Calculated properties

PET-OMat-S (machine-learned potential) predicts that LaNiAs₂ (P4/nmm) has a volume of 20.5 Å³/atom.
PBEsol gives Mg₂Cd₃Se₃Te₂ (R3m) a volume of 29.8 Å³/atom.
PET-OMat-S (machine-learned potential) gives ZnCd₃Si₄As₈ (C2) a volume of 24.2 Å³/atom.
PBEsol gives La₂Au₂Cu₃Pt (Cm) a volume of 19.2 Å³/atom.
HSE06 predicts that PoSe₃ (Im3̄m) has a volume of 25.3 Å³/atom.
TM gives Y₄SiPTeSe (P2/m) a volume of 24.8 Å³/atom.
PBEsol gives KNa3H4S4 (P1) a volume of 23.5 Å³/atom.
r²SCAN gives Co₄ZnAl₅ (P4/mmm) a volume of 11.9 Å³/atom.
r²SCAN gives Ca4Pd3PtIn2 (P1) a volume of 22.8 Å³/atom.
HSE06 gives CaPb₂SnTe₃S (Pm) a volume of 32.1 Å³/atom.
HSE06 predicts that Hf2Ag7Au (Amm2) has a volume of 18.5 Å³/atom.
r²SCAN gives Ni₂AuCuN (P4/mmm) a volume of 11.2 Å³/atom.
PBEsol predicts that MnFe3Zn2Al2 (Fmmm) has a volume of 12.3 Å³/atom.
HSE06 gives HfSnO4 (Pnc2) a volume of 12.0 Å³/atom.
r²SCAN predicts that tin monocarbide (C2/m) has a volume of 16.8 Å³/atom.
r2SCAN+D4 predicts that Bi₂Sb₂S₃Te₃ (P2/m) has a volume of 30.1 Å³/atom.
HSE06 gives CsTlCdTiO₄ (I4̄) a volume of 19.4 Å³/atom.
HSE06 gives SrCa₂In₂As₄ (C2/m) a volume of 29.3 Å³/atom.
SevenNet-l3i5 (machine-learned potential) gives Pt2Ni2Cu5Al (C2) a volume of 12.6 Å³/atom.
r²SCAN gives Cu₂TiSe₃ (Cm) a volume of 21.8 Å³/atom.
r²SCAN predicts that ZrNiGe (Pnma) has a volume of 15.5 Å³/atom.
r²SCAN predicts that ZrCd₃ (Pm3̄m) has a volume of 21.1 Å³/atom. Experimentally, ZrCd3 (P4/mmm) has a volume of 20.99 Å³/atom (diffraction).
rVV10 gives WHfTeS₃ (Cm) a volume of 22.9 Å³/atom.
HISS predicts that Pd₃Se₄ (C2/m) has a volume of 19.5 Å³/atom.
HSE06 predicts that Li₂CdSiTeSe₃ (Cm) has a volume of 25.4 Å³/atom.
PET-MAD-S 1.6 (machine-learned potential) gives SrCaScAg4Ge3 (I212121) a volume of 21.8 Å³/atom.
PBEsol gives ScZrN₂ (R3̄m) a volume of 11.5 Å³/atom.
rVV10 gives Pt₃PdSe₈ (R3̄m) a volume of 23.2 Å³/atom.
r²SCAN gives MnIr2Ga4 (C2/m) a volume of 15.1 Å³/atom.
r2SCAN+rVV10 gives Hf₃Co₆B₃Si₂Ge (Fmm2) a volume of 11.6 Å³/atom.
PET-OMat-S+D3(BJ) (machine-learned potential) gives Sb₄S₂SeTe₃ (Cm) a volume of 28.1 Å³/atom.
r2SCAN+D3(BJ) predicts that Mo5S7SeTe2 (Cm) has a volume of 19.8 Å³/atom.